Calculated properties

trigonal InAuPdSn (#156); SevenNet-l3i5 (machine-learned potential); volume per atom 22.1 Å³/atom
CsCl-type SbIn (#221); LAK; volume per atom 29.2 Å³/atom [experiment: SbIn (F-43m): volume 34.12 Å³/atom (diffraction)]
B33 ZrNi (#63); PBEsol; volume per atom 16.2 Å³/atom [experiment: volume 16.65 Å³/atom (diffraction)]
rhombohedral CuGaSe2 (#166); PBEsol; volume per atom 22.4 Å³/atom [experiment: CuGaSe2 (I-42d): volume 21.76 Å³/atom (293 K, diffraction)]
B2NP (Amm2), -4.5% uniaxial strain along [100]; PBE+D3(BJ); volume per atom 10.1 Å³/atom
AlB2-type MgB2 (#191), -0.5% [11-20] uniaxial strain; PET-OMat-S (machine-learned potential); volume per atom 9.6 Å³/atom [experiment: unstrained MgB2 (P6/mmm): volume 9.68 Å³/atom (diffraction)]
tetragonal NaPb (#123); PET-OMAD-S (machine-learned potential); volume per atom 27.4 Å³/atom [experiment: NaPb (I41/acd): volume 31.04 Å³/atom (diffraction)]
δ′-NbN; PBEsol; volume per atom 10.4 Å³/atom [experiment: volume 10.55 Å³/atom (diffraction)]